Computed values

| Compound | Space group | System | Functional | Remark | Result | measured |
|---|---|---|---|---|---|---|
| Cl5OP | Pc, no. 7 | gap: HSE06, wavelength: 589, thickness: 500 | r2SCAN+D4 with independent particles and HSE06's gap, where absorption reaches 1 per μm | - | absorption onset (α = 1 μm⁻¹) 4.69 eV | - |
| magnesium zinc phosphide MgZn2P2 | P-3m1, no. 164 | - | r2SCAN+rVV10 | - | ρ 4.21 g/cm³; signed distance to the hull of all other phases (positive above) -36 meV per atom; cohesive energy of the solid 2.94 eV per atom | - |
| Na-In-Pb compound NaInPb2 | P4/mmm, no. 123 | - | r2SCAN | - | formation energy per atom -0.15 eV per atom | - |
| strontium hydride SrH2 | Fm-3m, no. 225 | - | DD-r2SCANH with spin-orbit coupling | - | calculated E_g 2.88 eV | - |
| Mg2VMoO6 | R3 | - | r2SCAN | - | average volume per atom 10.3 Å3/atom | - |
| lithium nickel ruthenium oxide Li2Ni3RuO8 | P-1, no. 2 | - | r2SCAN+U | - | formation energy per atom -1.27 eV per atom | - |
| Cs-Pb-Sn compound Cs4Pb4Sn5 | Cm, no. 8 | - | PBE | - | formation energy per atom -0.23 eV per atom | - |
| barium holmium copper oxide Ba2HoCu3O6 | P4/mmm, no. 123 | - | HSE06 | 4f moments left out | net magnetic moment μ 0.00 μB per atom | - |
| cesium barium uranium oxide Cs2Ba2U2O9 | C2, no. 5 | no spin | r2SCAN | - | average volume per atom 18.6 Å3/atom | - |
| barium vanadium telluride BaVTe3 | P6_3/mmc, no. 194 | - | PBE | - | formation energy per atom -0.82 eV per atom | - |
| potassium sodium phosphide K5NaP2 | P-6m2, no. 187 | - | r2SCAN | - | ρ 1.78 g/cm³; signed distance to the hull of all other phases (positive above) 16 meV per atom; cohesive energy of the solid 1.88 eV per atom | - |
| lutetium hafnium niobium oxide Lu3Hf4Nb3O20 | P-1, no. 2 | - | r2SCANh | - | formation energy per atom -3.58 eV per atom | - |
| chromium thorium oxide Cr2ThO6 | C2/m, no. 12 | - | r2SCAN | - | formation energy per atom -2.78 eV per atom | - |
| platinum boride Pt2B | P4_1, no. 76 | no spin | r2SCAN | - | formation energy per atom -0.27 eV per atom | - |
| H2KO4P | I4cm, no. 108 | - | r2SCAN+rVV10 | - | average volume per atom 12.5 Å3/atom | H2KO4P (Fdd2): volume 11.85 Å³/atom (diffraction) |
| ZnBeS2 | I-42d | - | PBE | - | modulus of rigidity 47 GPa; Young's modulus 118 GPa | - |
| KInGeTe4 | I-4 | - | r2SCAN | - | average volume per atom 38.8 Å3/atom | - |
| YB2Se | I4/mmm | - | PBE | - | average volume per atom 15.7 Å3/atom | - |
| Mn-Rh-Pd-Sn compound Mn3Rh3PdSn | R3m, no. 160 | - | r2SCAN+rVV10 | - | ρ 9.85 g/cm³; cohesive energy of the solid 5.01 eV per atom; DOS at the Fermi level 0.185 per eV per atom | - |
| potassium nickel cobalt chloride K2NiCoCl6 | P2_1/m, no. 11 | - | r2SCAN+U+rVV10 | the magnetic order is undecided | site magnetic moment (max.) 2.66 μ_B; magnetization 0.05 T; energy gain of the FM state over the most stable alternative spin configuration -1 meV per magnetic atom | - |
| O4SbV | I4_1md, no. 109 | element: V | PBEsol+U+V (U and V by linear response) | - | PBEsol+U+V max. site moment 1.54 μ_B | - |
| Mn-Pt-Sn compound Mn5PtSn2 | P4/mmm, no. 123 | - | r2SCAN | - | net magnetic moment μ 0.00 μB per atom | - |
| Fe3Ge2Sb | P6/mmm, no. 191 | - | r2SCAN | - | calculated E_g 0.00 eV | - |
| CsAsF6 | R-3 | start: r²SCAN | G0W0 from r2SCAN | - | minimum over k of E_c(k) − E_v(k) in r2SCAN-based G0W0 11.40 eV; energy difference between the lowest direct and fundamental quasiparticle gaps (G₀W₀, r²SCAN starting point) 0.10 eV | - |
| Na5TlS4 | I-42d | - | r2SCAN | - | formation energy per atom -0.92 eV per atom | - |
| IO4PSn2 | Ama2, no. 40 | - | r2SCAN+rVV10 | - | formation energy per atom -1.74 eV per atom | - |
| thallium indium oxide TlInO2 | Ima2, no. 46 | - | r2SCAN+rVV10 | - | modulus of rigidity 20 GPa; Young's modulus 52 GPa | - |
| double perovskite CoIrLa2O6 | - | - | r2SCAN+U | - | formation energy per atom -2.50 eV per atom | - |
| manganese iron hydride Mn2FeH5 | I4mm, no. 107 | - | r2SCAN | - | net magnetic moment μ 0.00 μB per atom | - |
| D022 NbPd3 | I4/mmm | - | PBE | - | ρ 10.97 g/cm³; signed distance to the hull of all other phases (positive above) -111 meV per atom; cohesive energy of the solid 4.97 eV per atom; DOS at the Fermi level 0.50 per eV per atom | - |
| lithium manganese chloride Li2MnCl4 | C2/m, no. 12 | - | r2SCAN | - | average volume per atom 20.3 Å3/atom | - |
| scandium osmium chloride Sc4OsCl5 | C2/m, no. 12 | - | r2SCAN | - | net magnetic moment μ 0.00 μB per atom | - |